Simulation summary

- BaSrIn in F-43m: MACE-MPA-0 (machine-learned potential) volume 47.5 Å³/atom
- Rh4NiPt3Ge4 in P-43m: PET-OMat-S (machine-learned potential) volume 15.9 Å³/atom
- Bi4Te4SeS in P2/m: GFN1-xTB (tight binding) (remark: doubtful: it relaxed to a cell whose proportions differ from the given one's by over 8%) volume 27.8 Å³/atom
- Ca5Mg3C16 in Fmmm: r2SCAN meta-GGA volume 15.7 Å³/atom
- Li2BaGeO4 in I-42m: r2SCAN meta-GGA volume 13.0 Å³/atom
- IrIn3 in Pnma: PET-OMAD-S (machine-learned potential) volume 20.5 Å³/atom
- LuSc3CS3 in Amm2: DFT (PBEsol) volume 16.5 Å³/atom
- Sr4Zn3HgO8 in R-3m: HSE06 hybrid DFT volume 19.5 Å³/atom
- GaSn2As in I-42d: HSE06 hybrid DFT volume 29.2 Å³/atom
- TaNbIrAl3 in P63mc: PET-OMat-S (machine-learned potential) volume 15.6 Å³/atom
- Sn2ZrF8 in C2/m: rVV10 volume 17.2 Å³/atom
- NbPt2 in I4/mmm: DFT (PBEsol) volume 15.9 Å³/atom; vs experiment: NbPt2 (Immm): volume = 15.60 Å³/atom (diffraction)